Simulation summary

LaCuO₃ (space group #167), under uniaxial strain of -1.2% in the [0001] direction by DFT (r2SCAN) -> unit cell dimension a 5.509 angstrom, unit-cell parameter c 13.02 angstrom, ρ 7.294 g/cm^3, average nearest-neighbor distance ⟨dNN⟩ 2.051 angstrom, min. Cu–1NN distance 1.945 angstrom, longest Cu bond length in the first coordination shell 1.945 angstrom; vs observed: unstrained LaCuO3 (trigonal, R-3c): a = 5.499, c = 13.217 Å
Sc₂SnSe₄ (space group #12) by DFT (r2SCAN) -> mean atomic volume 27 Å³ per atom
YSi₂NbO₈ (space group #119) by hybrid DFT (HSE06) -> calculated Eg^dir 4.347 eV
bismuth tantalate (BiTaO₄) (space group #30) by hybrid DFT (HSE06) -> calculated band gap 4.5 eV; vs observed: BiTaO4 (P-1): band gap 3.06 eV (powder, UV-vis diffuse reflectance)
TlInCd2F4Cl2 (space group I4mm), at 4 GPa by r²SCAN-L -> calculated band gap 1.8 eV
Sr₂Mn₂OS₂F₂ (space group #139) by DFT (PBEsol) -> net magnetization 0.0 μB per atom
Pb₂HgSnS₄ (space group #25) by hybrid DFT (HSE06) (remark: doubtful: it includes the strain energy of another functional's geometry) -> E_form -0.4 eV per atom
MgRhF6 (space group R-3) by mBEEF -> maximum site-projected spin moment 0.737 Bohr magnetons
SrLaNi₂N₂ (space group #115) by DFT (PBEsol) -> net magnetization 0.0 μB per atom
TiNiAg (space group #107) by LAK -> DOS near EF (about ±0.2 eV) 0.363 states/eV per atom, Fermi velocity averaged over the Fermi surface 4.271 10⁵ m/s
Co₃Al (space group #139) by hybrid DFT (HSE06) -> DOS near EF (about ±0.4 eV) 0.358 states/eV per atom, DOS spin polarization near EF -33.07 %, maximum site-projected spin moment 2.248 Bohr magnetons
MgZnO₂ (space group #129), at 4 gigapascals by hybrid DFT (HSE06) -> calculated band gap 3.9 eV; vs observed: MgZnO2 (alloy, P63mc): band gap 4.5 eV (film)